YBa2Ag3O6 (P4/mmm) (at 8 GPa) was studied in DFT (r2SCAN), where its V/N equals 15.8 Å3/atom.
orthorhombic intermetallic Au4Ag3 (Immm) was studied in SevenNet-l3i5 (machine-learned potential), where its V/N equals 18.1 Å3/atom.
Within vdW-DF, rhombohedral CGe5Si8 (R3m) (-3% biaxial strain in the (0001) plane) is found to have a V/N of 20.2 Å3/atom.
anti-ReO3 copper(I) nitride was studied in r2SCAN+D3(BJ)-ATM, where its V/N equals 13.4 Å3/atom. Measurements on Cu3N (Pm-3m) find a volume of 13.87 Å³/atom (diffraction).
Within PET-OMat-S (machine-learned potential), Cd3Zn2Se3Te2 (Cm) (-0.75% uniaxial strain along [100]) is found to have a V/N of 29.6 Å3/atom.
Y3FeIn5 (P-62m) was studied in SOGGA (remark: not the ground state), where its V/N equals 22.8 Å3/atom.
Within PET-OMat-S (machine-learned potential), monoclinic intermetallic Cr3PtAu4 (P2/m) (+1.2% uniaxial strain along [100]) is found to have a V/N of 16.8 Å3/atom.
orthorhombic intermetallic Cu3Ag2Sn (Amm2) was studied in PET-OMAD-S (machine-learned potential), where its V/N equals 14.9 Å3/atom.
Within SCAN, cubic NaPbCoH6 (sodium lead cobalt hydride) (F-43m) is found to have a V/N of 10.3 Å3/atom.
Within HSE06+D3, triclinic C18H12P4 (P-1) (at 1 GPa) is found to have a V/N of 11.9 Å3/atom.
Pb2Se3 (R-3c) (-0.5% biaxial strain in the (0001) plane) was studied in rev-vdW-DF2, where its V/N equals 31.1 Å3/atom.
Within DFT (PBEsol), tetragonal intermetallic Mn4CoPtNi4 (P4/m) (+2% biaxial strain in the (001) plane) (remark: not the ground state) is found to have a V/N of 11.8 Å3/atom.
Within PET-OMat-S (machine-learned potential), Y2Mn2Ga2B (C2/m) is found to have a V/N of 17.4 Å3/atom.
Within DFT (r2SCAN), rhombohedral ScAuTe2 (scandium gold telluride) (R-3m) is found to have a V/N of 26.4 Å3/atom.
Within DFT (PBEsol), tetragonal intermetallic TaCu (P4/nmm) is found to have a V/N of 14.6 Å3/atom.
Within DFT (PBEsol), tetragonal intermetallic Y2Pt2In (P4/mbm) (+1.5% biaxial strain in the (001) plane) is found to have a V/N of 21.7 Å3/atom.
tetragonal intermetallic MgNi5Sn (P4/mmm) was studied in rVV10, where its V/N equals 14.0 Å3/atom.
Within DFT (PBEsol), rhombohedral Cd2Pb3S4Se (R3m) is found to have a V/N of 23.7 Å3/atom.
rhombohedral VPbO2 (vanadium lead oxide) (R-3m) was studied in DFT-LDA, where its V/N equals 13.9 Å3/atom.
AuCu3-type Sn3Y (Pm-3m) was studied in MACE-MPA-0 (machine-learned potential), where its V/N equals 26.3 Å3/atom.
Within DFT (r2SCAN), BaTiP2 (P4/nmm) is found to have a V/N of 25.6 Å3/atom.
Within SevenNet-0 (machine-learned potential), BaMg2As2O8 (R-3) is found to have a V/N of 13.8 Å3/atom.
rhombohedral In5N2P2Sb (R3m) (at 4 GPa) was studied in DFT (r2SCAN), where its V/N equals 21.9 Å3/atom.
orthorhombic intermetallic CaLa2CoBi (Imma) (-0.5% biaxial strain in the (001) plane) was studied in DFT (PBEsol), where its V/N equals 28.1 Å3/atom.
orthorhombic osmium tetraphosphide (C2221) was studied in MACE-MPA-0 (machine-learned potential), where its V/N equals 15.7 Å3/atom.
Within DFT-LDA, tetragonal Cs2MnF5 (cesium manganese fluoride) (P4/mmm) (+1.5% biaxial strain in the (001) plane) (remark: not the ground state) is found to have a V/N of 19.9 Å3/atom.
Within DFT (r2SCAN), GdCuO2 (P63/mmc) is found to have a V/N of 16.0 Å3/atom.
Within PET-OMat-S (machine-learned potential), Ni2AuAgSb4 (P2/m) is found to have a V/N of 20.9 Å3/atom.
tetragonal AuAlF5 (gold aluminum fluoride) (P4/n) was studied in rVV10, where its V/N equals 14.6 Å3/atom.
Ni2In-type SrF2 (P63/mmc) was studied in DFT-LDA, where its V/N equals 13.0 Å3/atom. Measurements on SrF2 (Fm-3m) find a volume of 16.26 Å³/atom (diffraction).
triclinic intermetallic Co2NiPd2Al5 (P-1) was studied in MACE-MPA-0 (machine-learned potential), where its V/N equals 12.8 Å3/atom.
D019 MoCo3 (P63/mmc) (-3% uniaxial strain along [1-100]) was studied in DFT (PBEsol), where its V/N equals 10.9 Å3/atom. Measurements on unstrained MoCo3 (P63/mmc) find a volume of 11.69 Å³/atom (diffraction).